DFT results

* neptunium mononitride (NpN) in P6_3/mmc: PET-OMat-S (machine-learned potential) compression modulus 147 GPa
* xenon(II) fluoride (XeF2) in I4/mmm, at 2 GPa: HSE06+D3 a-axis lattice constant 4.117 Å, c-axis length 6.994 Å, density 4.742 g/cm^3, ⟨d_NN⟩ 1.994 Å, minimum first-shell distance around Xe 1.994 Å, d_max from Xe to its first coordination shell 1.994 Å [lab value: XeF2 (solid, I4/mmm) at ambient pressure: density 4300 kg/m³ (298 K); XeF2 (tetragonal, I4/mmm) at ambient pressure: a = 4.315, c = 6.99 Å (single crystal, X-ray and neutron diffraction)]
* CsMg2Cu2As3 in Pmmm: r2SCAN formation energy from the elements -0.4 eV per atom
* Co3Ni3Ge2Si4 in Pm: BEEF-vdW (remark: doubtful: the average over energy may be far from the value at the Fermi level itself, and can even change the other way) density of states within about 0.4 eV of the Fermi energy 0.563 states/eV per atom
* C10H16N2O2 in P-1, at 0.5 GPa: r2SCAN+D3(BJ) computed direct band gap 3.355 eV
* InVO4 in Cmcm, at 10 GPa: HSE06 c-axis length 6.454 Å, density 5.205 g/cm^3, ⟨d_NN⟩ 1.752 Å, minimum first-shell distance around In 2.107 Å, d_max from In to its first coordination shell 2.126 Å, relative volume variation -10.32 % [lab value: InVO4 (Cmcm): a = 5.733, b = 8.501, c = 6.559 Å (powder XRD, on the paper's own axes); InVO4 (phase not stated) at ambient pressure: density 4.61 g/cm³ (crystalline phase)]
* Hf3MnPd12 in P4/mmm: HSE06 volume per atom 16 Å3/atom
* Ti2Ir3Ru3 in P-3m1: MACE-MPA-0 (machine-learned potential) Hill shear modulus 98.70 GPa, Young's modulus E in the Hill approximation 263.4 GPa, elastic stiffness c11 434.8 GPa, elastic stiffness c12 211.0 GPa, elastic stiffness c13 171.3 GPa, elastic stiffness c33 416.8 GPa
* C5H5Br2N in Pca21, at 4.5 GPa: rVV10 lowest ω_opt(Γ) (< 0 if imaginary) 13.10 cm-1
* ordered InOCl0.5Br0.5 in Pmm2, on the lattice of Tl2O2ClBr: SCAN+rVV10 (remark: doubtful) hole effective mass (harmonic mean over directions) 2.169 mₑ
* BaPb5O6 in C2/m: MACE-MPA-0 (machine-learned potential) lowest ω_opt(Γ) (< 0 if imaginary) -182.8 cm-1
* RuVMo2N2 in Amm2: MACE-MPA-0 (machine-learned potential) (remark: without LO-TO splitting) maximum zone-center phonon frequency (no LO-TO splitting) 535 cm-1